| Formula | Symmetry | System | measured | Method | Volume [Å³/atom] |
|---|---|---|---|---|---|
| Sr2ZnWO6 | Fm-3m | - | volume 12.59 Å³/atom (diffraction) | r²SCAN | 13 |
| RuAl2 | Fddd | - | - | HSE06 | 14 |
| Bi₄Sr₄K₂RbCs | I4mm | -0.8% (001) biaxial strain | - | r²SCAN | 47 |
| V4Ru8Ga3Si | Pmmm | -2% uniaxial strain along [010] | - | r²SCAN | 13 |
| Fe₃Ni | R3̄m | - | - | MACE-MPA-0 (machine-learned potential) | 12 |
| Al₃VTi₄ | I4/mmm | - | - | HSE06 | 16 |
| PdLa₂Sb₂ | P6₃/mmc | at 1.5 GPa | - | vdW-DF-cx | 28 |
| NiCuRh₈ | P4/mmm | at 8 GPa | - | r²SCAN | 13 |
| P | R3̄m | - | P (Cmce): volume 19.03 Å³/atom (293 K, diffraction) | PET-OMAD-S+D3(BJ) (machine-learned potential) | 19 |
| EuMg5 | P6/mmm | - | EuMg5 (P63/mmc): volume 28.07 Å³/atom (diffraction) | PBEsol | 26 |
| monoclinic NbTe₂ | - | +0.75% [010] uniaxial strain | unstrained NbTe2 (C2/m): volume 26.20 Å³/atom (diffraction) | LDA | 25 |
| Ag₄LaBa₃ | P4/mmm | - | - | PET-OMat-S (machine-learned potential) | 33 |
| HfZn₄GeO₈ | C2/m | - | - | PBEsol | 11 |
| Al₃Cu₃Ni₃NbTi₂ | Imm2 | - | - | PET-MAD-S 1.6 (machine-learned potential) | 13 |
| Cd3ZnS3Te | P3m1 | +2% uniaxial strain along [11-20] | - | Stillinger-Weber (force field) | 26 |
| ScCuPb | P63mc | - | - | PBEsol | 19 |